First-principles data

| formula | space group | case | method | remark | atomic volume [A^3/atom] | expt. |
|---|---|---|---|---|---|---|
| CoPb | Pm3̄m | - | r2SCAN | - | 17.8 | - |
| NiCuAl₂ | P4/mmm | +1% (001) biaxial strain | PBE | - | 12.8 | - |
| Si₃CSn₂ | P3m1 | +1.5% (0001) biaxial strain | r2SCAN | - | 21.5 | - |
| Sc₄AlGaN₆ | P4/nmm | +1.5% (100) biaxial strain | PBEsol | - | 10.8 | - |
| titanium orthosilicate | P6₃mc | +0.5% (0001) biaxial strain | MACE-MPA-0+D3(BJ) (machine-learned potential) | - | 20.8 | - |
| zinc-blende aluminum phosphide | F4̄3m | - | PBEsol | - | 20.5 | - |
| Fe3Co8Pd | P2/m | - | EAM (force field) | - | 11.7 | - |
| indium tantalate | P4̄m2 | - | PBEsol | - | 11.2 | InTaO4 (P2/c): volume = 11.98 Å³/atom (diffraction) |
| epsilon-dititanium nitride | - | [100] axis strained uniaxially by -1.5% | PBE | - | 12.3 | unstrained Ti2N (P42/mnm): volume = 12.37 Å³/atom (diffraction) |
| zinc-blende cadmium sulfide | - | [001] axis strained uniaxially by -3% | PW91 | - | 25.9 | unstrained CdS (F-43m): volume = 24.81 Å³/atom (diffraction) |
| NbAs2 | I4/mmm | - | PET-MAD-S 1.6 (machine-learned potential) | - | 16.9 | NbAs2 (C2/m): volume = 18.01 Å³/atom (295 K, diffraction) |
| HfCoB2 | I-4m2 | - | PBEsol | - | 10.2 | - |
| Sn₂SiGeO₈ | Pmmm | +2% (001) biaxial strain | PBEsol | - | 10.9 | - |
| Ge₂Si | P3m1 | +3% (0001) biaxial strain | PBEsol | - | 23.0 | - |
| LuAg₂In | Fm3̄m | - | PET-OMat-S (machine-learned potential) | - | 20.6 | - |
| manganese telluride | P6₃/mmc | - | PBE | not the ground state | 22.9 | MnTe (Fm-3m): volume = 26.73 Å³/atom (diffraction) |